First-principles data

* C₅H₄N₂O₃S₂ (#2): r2SCAN+D3(BJ)-ATM V/N 10.9 Å³/atom [lab value: volume = 11.38 Å³/atom (293 K, diffraction)]
* ordered Ga₀.₂Al₀.₈P₀.₂As₀.₈ (#160), shear strain of +2.25% between the [1-100] and [11-20] directions: r2SCAN directionally averaged hole effective mass (harmonic mean) 0.261 m_e, energy difference ΔE with respect to the unstrained lattice 1.804 meV/atom, τ 1.153 GPa
* Ag₃TeO₃F₃ (#146): evGW0@r2SCAN calculated band gap 2.05 eV
* GaBAs₂ (#115): GW (G₀W₀@HSE06) calculated min. direct gap 1.566 eV
* CaIn₂GeO₆ (#146), R3 configuration, 60% heteroatomic pairs: r2SCAN E_rel (reference: R-3 ordering, 40% unlike pairs) 35.47 meV/atom
* Co₃GaAl₂ (#139), I4/mmm configuration, 56% heteroatomic pairs: PBEsol reflectivity at 589 nm 47.72 %, refractive index n (λ = 589 nm) 2.666, optical constant k at λ = 589 nm 2.638, refractive index n (λ = 193 nm) 2.632, optical constant k at λ = 193 nm 2.417
* Li₂RhGa (#216), (001) plane strained biaxially by +2.4%: PBEsol (remark: without LO-TO splitting) highest phonon wavenumber at q = 0 (without LO–TO splitting) 435 1/cm
* MgLa₂CrO₆ (#148): HSE12s maximum spin magnetic moment on a single atom 2.000 Bohr magnetons